Simulation summary

Q: What does DFT-r2SCAN give for BaSnF6 (R-3m, #166) (-2% [11-20] uniaxial strain)?
A: The a-axis lattice constant is 7.538 Å, the lattice parameter c is 7.436 Å, the D_calc is 5.116 g/cc, the mean nearest-neighbour (NN) spacing is 2.066 Å, the min. Sn–1NN distance is 1.969 Å and the longest Sn–X distance (X = first-shell neighbor) is 1.972 Å.

Task: estimate the DFT-HSE06 result for Li4RaSb2 (R-3m, #166) (under biaxial strain of -1% in the (0001) plane).
Answer: a-axis lattice constant 4.741 Å, lattice parameter c 26.97 Å, D_calc 4.719 g/cc, mean nearest-neighbour (NN) spacing 2.907 Å, min. Sb–1NN distance 2.757 Å and longest Sb–X distance (X = first-shell neighbor) 3.003 Å

Q: What does DFT-r2SCAN give for MgSc2O (R3m, #160)?
A: The a-axis lattice constant is 3.225 Å, the lattice parameter c is 23.17 Å, the D_calc is 3.109 g/cc and the mean nearest-neighbour (NN) spacing is 2.466 Å.

Task: estimate the DFT-r2SCAN result for KH2N (P2_1/m, #11).
Answer: a-axis lattice constant 4.553 Å, b-axis length 3.753 Å, lattice parameter c 6.170 Å, D_calc 1.745 g/cc, mean nearest-neighbour (NN) spacing 1.454 Å and β angle of the conventional unit cell 95.83 degrees
When KH2N (P21/m) is measured, a = 4.586, b = 3.904, c = 6.223 Å (on the paper's own axes) and the density is 1.64 g/cm³ (298 K).

Task: estimate the DFT-r2SCAN result for Y2ScInN4 (Cmmm) (+2.4% biaxial strain in the (001) plane).
Answer: a-axis lattice constant 6.855 Å, b-axis length 9.750 Å, lattice parameter c 3.333 Å, D_calc 5.869 g/cc, mean nearest-neighbour (NN) spacing 2.356 Å and min. N–1NN distance 2.304 Å

Task: estimate the DFT-r2SCAN result for Cd4ZnSTe4 (R3m, #160).
Answer: a-axis lattice constant 4.474 Å, lattice parameter c 55.03 Å, D_calc 5.522 g/cc and mean nearest-neighbour (NN) spacing 2.693 Å

Q: What does DFT-r2SCAN give for SnHfO3 (R3m, #160) (under biaxial strain of -1.5% in the (0001) plane)?
A: The a-axis lattice constant is 5.780 Å, the lattice parameter c is 7.341 Å, the D_calc is 8.096 g/cc, the mean nearest-neighbour (NN) spacing is 2.048 Å, the min. Sn–1NN distance is 2.214 Å and the longest Sn–X distance (X = first-shell neighbor) is 2.214 Å.

Task: estimate the DFT-r2SCAN result for Au5In (P4/mmm, #123).
Answer: a-axis lattice constant 3.595 Å, lattice parameter c 8.558 Å, D_calc 16.51 g/cc and mean nearest-neighbour (NN) spacing 2.840 Å

Task: estimate the DFT-r2SCAN result for BaIr2Ni (R3m, #160).
Answer: a-axis lattice constant 4.331 Å, lattice parameter c 16.66 Å, D_calc 10.68 g/cc and mean nearest-neighbour (NN) spacing 2.615 Å

Q: What does DFT-r2SCAN give for Ga3Te2 (C2/m, #12)?
A: The a-axis lattice constant is 7.111 Å, the b-axis length is 4.094 Å, the lattice parameter c is 8.862 Å, the mean nearest-neighbour (NN) spacing is 2.892 Å and the mean bond length at the Ga site for 6-fold coordination is 2.914 Å.

Task: estimate the DFT-r2SCAN result for ZrTiTa4Mo6 (C2/m, #12).
Answer: a-axis lattice constant 9.103 Å, b-axis length 6.436 Å, lattice parameter c 7.237 Å, D_calc 11.88 g/cc, mean nearest-neighbour (NN) spacing 2.774 Å and β angle of the conventional unit cell 108.4 degrees

Task: estimate the DFT-r2SCAN result for GeC (P-6m2, #187) (under biaxial strain of -2% in the (0001) plane).
Answer: a-axis lattice constant 3.156 Å, lattice parameter c 10.86 Å, D_calc 6.002 g/cc, mean nearest-neighbour (NN) spacing 1.867 Å, min. C–1NN distance 1.604 Å and longest C–X distance (X = first-shell neighbor) 1.968 Å

Task: estimate the DFT-r2SCAN result for ordered AgCl0.75Br0.25 (I-42m, #121) (-0.75% [001] uniaxial strain).
Answer: a-axis lattice constant 6.072 Å, lattice parameter c 12.01 Å, D_calc 4.632 g/cc, mean nearest-neighbour (NN) spacing 2.607 Å, min. Ag–1NN distance 2.592 Å and longest Ag–X distance (X = first-shell neighbor) 2.701 Å

Q: What does DFT-r2SCAN give for Y3As2Se (C2/m, #12)?
A: The a-axis lattice constant is 7.095 Å, the b-axis length is 12.34 Å, the lattice parameter c is 4.102 Å, the D_calc is 5.616 g/cc, the mean nearest-neighbour (NN) spacing is 2.872 Å and the mean bond length at the As site for 6-fold coordination is 2.883 Å.

Q: What does DFT-r2SCAN give for ZnSiN2 (R-3m)?
A: The a-axis lattice constant is 2.819 Å, the lattice parameter c is 14.88 Å, the D_calc is 5.911 g/cc and the mean nearest-neighbour (NN) spacing is 1.984 Å.

Q: What does DFT-r2SCAN give for LaYPt2 (Amm2) (-0.8% biaxial strain in the (001) plane)?
A: The a-axis lattice constant is 4.487 Å, the b-axis length is 3.847 Å, the lattice parameter c is 10.90 Å, the D_calc is 10.91 g/cc, the mean nearest-neighbour (NN) spacing is 2.968 Å and the min. Y–1NN distance is 2.996 Å.

Q: What does DFT-r2SCAN give for MgNiP (P6_3/mmc, #194)?
A: The a-axis lattice constant is 3.728 Å, the lattice parameter c is 7.352 Å, the D_calc is 4.277 g/cc and the mean nearest-neighbour (NN) spacing is 2.378 Å.

Q: What does DFT-r2SCAN give for TlAlMo2O8 (P-3m1, #164)?
A: The a-axis lattice constant is 5.566 Å, the lattice parameter c is 7.362 Å, the D_calc is 4.634 g/cc and the mean nearest-neighbour (NN) spacing is 1.869 Å.

Q: What does DFT-r2SCAN give for ordered Cd0.5Hg0.5Te (R3m, #160)?
A: The a-axis lattice constant is 4.646 Å, the lattice parameter c is 45.43 Å, the D_calc is 6.667 g/cc and the mean nearest-neighbour (NN) spacing is 2.841 Å.

Q: What does DFT-r2SCAN give for NaTaN2 (I-42d, #122)?
A: The a-axis lattice constant is 5.331 Å, the lattice parameter c is 8.792 Å, the D_calc is 6.166 g/cc and the mean nearest-neighbour (NN) spacing is 2.076 Å.

Q: What does DFT-r2SCAN give for NaLi2Sb (Fm-3m, #225)?
A: The a-axis lattice constant is 6.802 Å, the D_calc is 3.348 g/cc and the mean nearest-neighbour (NN) spacing is 2.945 Å.

Task: estimate the DFT-r2SCAN result for YScIn2N4 (I-4m2, #119) (under biaxial strain of +3% in the (001) plane).
Answer: a-axis lattice constant 4.875 Å, lattice parameter c 9.030 Å, D_calc 6.493 g/cc, mean nearest-neighbour (NN) spacing 2.231 Å, min. N–1NN distance 2.204 Å and longest N–X distance (X = first-shell neighbor) 2.438 Å

Q: What does DFT-r2SCAN give for chalcopyrite MgSiP2 (-1% [110] uniaxial strain)?
A: The a-axis lattice constant is 5.694 Å, the lattice parameter c is 10.27 Å, the D_calc is 2.282 g/cc, the mean nearest-neighbour (NN) spacing is 2.322 Å, the min. Mg–1NN distance is 2.535 Å and the longest Mg–X distance (X = first-shell neighbor) is 2.542 Å.
As measured, unstrained MgSiP2 (chalcopyrite, I-42d) has a = 5.718 Å (298 K) and a density of 2.29 g/cm³ (from lattice constants).

Q: What does DFT-r2SCAN give for In5AlSb6 (R3, #146)?
A: The a-axis lattice constant is 7.923 Å, the lattice parameter c is 22.61 Å, the D_calc is 5.397 g/cc and the mean nearest-neighbour (NN) spacing is 2.767 Å.

Task: estimate the DFT-r2SCAN result for InGaN2 (Pmn21).
Answer: a-axis lattice constant 3.348 Å, b-axis length 5.892 Å, lattice parameter c 5.409 Å, D_calc 6.616 g/cc and mean nearest-neighbour (NN) spacing 1.991 Å

Task: estimate the DFT-r2SCAN result for Ca4NAsTe (Cmcm, #63).
Answer: a-axis lattice constant 6.662 Å, b-axis length 15.52 Å, lattice parameter c 6.669 Å, D_calc 3.629 g/cc and mean nearest-neighbour (NN) spacing 2.600 Å

Task: estimate the DFT-r2SCAN result for CaBiSe3 (C2/m, #12).
Answer: a-axis lattice constant 14.78 Å, b-axis length 5.619 Å, lattice parameter c 8.357 Å, D_calc 5.146 g/cc, mean nearest-neighbour (NN) spacing 2.723 Å and β angle of the conventional unit cell 115.4 degrees

Q: What does DFT-r2SCAN give for TaW2Mo2C5 (P3m1)?
A: The a-axis lattice constant is 2.934 Å, the lattice parameter c is 14.20 Å, the D_calc is 12.56 g/cc and the mean nearest-neighbour (NN) spacing is 2.194 Å.

Q: What does HSE06+D3 give for IrSF (P3m1, #156) (at 6 gigapascals)?
A: The a-axis lattice constant is 3.321 Å, the lattice parameter c is 4.432 Å, the D_calc is 9.545 g/cc, the mean nearest-neighbour (NN) spacing is 2.231 Å, the min. Ir–1NN distance is 2.230 Å and the longest Ir–X distance (X = first-shell neighbor) is 2.233 Å.

Task: estimate the DFT-r2SCAN result for BaSrSnGe (Amm2, #38).
Answer: a-axis lattice constant 4.427 Å, b-axis length 5.098 Å, lattice parameter c 12.17 Å, D_calc 5.032 g/cc and mean nearest-neighbour (NN) spacing 3.137 Å

Q: What does DFT-r2SCAN give for ordered GaAs0.5Sb0.5 (Cm, #8) (+1.5% [100] uniaxial strain)?
A: The a-axis lattice constant is 14.02 Å, the b-axis length is 4.170 Å, the lattice parameter c is 7.209 Å, the D_calc is 5.385 g/cc, the mean nearest-neighbour (NN) spacing is 2.514 Å and the min. Sb–1NN distance is 2.620 Å.

Task: estimate the DFT-r2SCAN result for hexagonal-diamond Ge (P6_3/mmc, #194).
Answer: a-axis lattice constant 3.996 Å, lattice parameter c 6.603 Å, D_calc 5.284 g/cc, mean nearest-neighbour (NN) spacing 2.452 Å and mean bond length at the Ge site for 4-fold coordination 2.457 Å
When Ge (P63/mmc) is measured, a = 3.986, c = 6.577 Å (nanostructure, synchrotron X-ray diffraction). When Ge (diamond, Fd-3m) is measured, the density is 5.32 g/cm³ (298 K).